DFT results

| Compound | Symmetry | Method | Average volume per atom [Å^3/atom] | expt. |
|---|---|---|---|---|
| Pt₂InSb | P-6m2, #187 | DFT (r2SCAN) | 20 | - |
| Ba2In2Te3 | I213 | r2SCAN+rVV10 | 40 | - |
| ZrNb₇In₂₀ | Amm2, #38 | DFT (r2SCAN) | 22 | - |
| PuO₂(SO₄) | P2₁/c, #14 | r2SCAN+rVV10 | 15 | - |
| ScCuAl₂ | P4/mmm, #123 | DFT (r2SCAN) | 16 | - |
| KNaNb₂Te₄ | P-3m1, #164 | r2SCAN+rVV10 | 26 | - |
| Hf₆PdZn | Pm-3, #200 | r2SCAN+rVV10 | 20 | - |
| Nb₁₄Al₆BC₇ | P6₃/m, #176 | DFT (r2SCAN) | 14 | - |
| NbReO₆ | P-1, #2 | r2SCAN+rVV10 | 12 | - |
| Hf₄In₃C₂ | P3m1, #156 | DFT (r2SCAN) | 19 | - |
| Nb₆Sb₃Te₁₁ | R3m, #160 | r2SCAN+rVV10 | 24 | - |
| alphaII-VO(PO₄) | - | DFT (r2SCAN) | 11 | VO(PO4) (Pnma): volume 11.87 Å³/atom (diffraction) |